Calculations on SnMnSr2O6 (No. 225) with r2SCAN+U yield a volume of 12 Å³ per atom.
With r²SCAN, we obtain for Sc6MgSi2Se14 (No. 143) a volume of 22 Å³ per atom.
Calculations on Co4Ga3Ge (R3) with r²SCAN yield a volume of 12 Å³ per atom.
With r²SCAN, we obtain for Co6Y12Li (No. 204) a volume of 25 Å³ per atom.
Calculations on Fe3Lu2O7 (No. 194) with r²SCAN yield a volume of 12 Å³ per atom.
With r2SCAN+U, we obtain for Fe5CrP6O24 (No. 146) a volume of 12 Å³ per atom.
When AuGa (Pnma) is measured, the volume is 17.14 Å³/atom (diffraction). With r²SCAN, we obtain for AuGa (Pnma) a volume of 18 Å³ per atom.
With r²SCAN, we obtain for Ni4La3Ge4 (No. 71) a volume of 19 Å³ per atom.
In experiments on CuNaO2 (C2/m), the volume is 11.45 Å³/atom (diffraction). Calculations on CuNaO2 (No. 12) with r²SCAN yield a volume of 11 Å³ per atom.
With r²SCAN, we obtain for KCa5Mg5AlSi12O36 (C2) a volume of 11 Å³ per atom.
Calculations on multilayer Ti3C2 MXene with r²SCAN yield a volume of 12 Å³ per atom.
Calculations on SrNiH6 (R-3m) with r²SCAN yield a volume of 9 Å³ per atom.
With r²SCAN, we obtain for WScN3 (No. 161) a volume of 12 Å³ per atom.
With r²SCAN, we obtain for CuRu6Ta5 (No. 71) a volume of 15 Å³ per atom.
With r2SCAN+U, we obtain for MnSnP2O8 (No. 12) a volume of 12 Å³ per atom.
Experimentally, FeSi2 (Cmce) has a volume of 12.54 Å³/atom (diffraction). With HSEsol, we obtain for beta-FeSi2 a volume of 12 Å³ per atom.
Experimentally, FeSmO3 (Pnma) has a volume of 11.63 Å³/atom (diffraction). Calculations on orthorhombic perovskite FeSmO3 with r²SCAN yield a volume of 12 Å³ per atom.
Calculations on Co3MnGe2 (No. 164) with r²SCAN yield a volume of 12 Å³ per atom.
Measurements on MgK2H4 (I4/mmm) find a volume of 15.82 Å³/atom (diffraction). With r²SCAN, we obtain for MgK2H4 (No. 139) a volume of 16 Å³ per atom.
With r²SCAN, we obtain for Fe2Er2Ge2C (No. 12) a volume of 16 Å³ per atom.
Experimentally, CuCs2F6 (Fm-3m) has a volume of 19.41 Å³/atom (diffraction). With r²SCAN, we obtain for CuCs2F6 (No. 139) a volume of 20 Å³ per atom.
With r²SCAN, we obtain for Be4PdLi (No. 216) a volume of 10 Å³ per atom.
With r²SCAN, we obtain for InAu3Ag (No. 11) a volume of 18 Å³ per atom.
Experiment gives Sn7Co2La3 (Cmmm) a volume of 24.28 Å³/atom (diffraction). Calculations on Sn7Co2La3 (No. 65) with r²SCAN yield a volume of 25 Å³ per atom.